Calculated properties

According to DFT (r2SCAN), LaTiOsO6 (space group P312) has a V/N of 13.4 Å³/atom.
At the hybrid DFT (HSE06) level, TaO2Cl2 (space group P2/c) shows a calculated minimum direct band gap of 2.40 eV.
At the DFT (r2SCAN) level, orthorhombic perovskite CoCaO3 shows an E_f of -1.96 eV atom⁻¹.
At the r2SCAN+rVV10 level, Bi2TlO4I (space group #123) shows a crystal density of 9.25 g/cm³, an energy relative to competing phases of 4 meV per atom and an E_coh per atom of 3.66 eV atom⁻¹.
At the DFT (PBE) level, 3C-SiC shows a V/N of 10.5 Å³/atom. When it is measured, the volume is 10.35 Å³/atom (diffraction).
At the optB86b-vdW level, MoBi2O5Br2 (space group #38) shows a net spin moment of 0.00 μ_B/atom.
At the DFT (r2SCAN) level, TiCrBaF7 (space group #9) shows a V/N of 14.1 Å³/atom.
According to r2SCAN+D4, NH4PCl4 (space group #4) has a net spin moment of 0.00 μ_B/atom.
According to DFT (r2SCAN), NiCr4B4H (space group #44) has a highest magnetic moment on any atom of 1.48 Bohr magnetons, a magnetisation μ0M of 0.00 T, a modulus of the electron spin polarization P(EF) of 0.0 % and a min(E_non-FM) − EFM of -85.2 meV per magnetic atom.
According to r2SCAN+D4, NbTeSe (space group #51) (remark: the magnetic order is undecided) has a highest magnetic moment on any atom of 0.12 Bohr magnetons, a magnetisation μ0M of 0.03 T, a modulus of the electron spin polarization P(EF) of 17 % and a min(E_non-FM) − EFM of 1 meV per magnetic atom.
At the an optimally tuned hybrid (PBE-based, with a spin-orbit correction) level, AuPS4 (space group C2/m) shows a calculated optimally tuned hybrid-functional separation between the lowest direct gap and the fundamental gap of 0.29 eV.
According to r2SCAN+U with independent particles and HSE06's gap, at long wavelengths, VCoLiSiO6 (space group #5) (gap: HSE06, wavelength: 589, thickness: 500) has a static refractive index in the independent-particle approximation of 1.98 and a Δn(ω→0) in the IPA of 0.068.
According to r2SCAN+rVV10, Ni2SeBr2 (space group P63/mmc) has a highest magnetic moment on any atom of 1.33 Bohr magnetons, a magnetisation μ0M of 0.00 T and a min(E_non-FM) − EFM of -213 meV per magnetic atom.
According to DFT (r2SCAN), Au (space group Im-3m) has an E_f of 0.02 eV atom⁻¹.
According to r2SCAN+D4, (C4H4N2)(Br2) (space group Immm) has a calculated band gap Eg of 2.66 eV.
At the r2SCAN+rVV10 level, BeGdCsTe3 (space group #63) shows a crystal density of 5.38 g/cm³, an energy relative to competing phases of 29 meV per atom and an E_coh per atom of 3.97 eV atom⁻¹.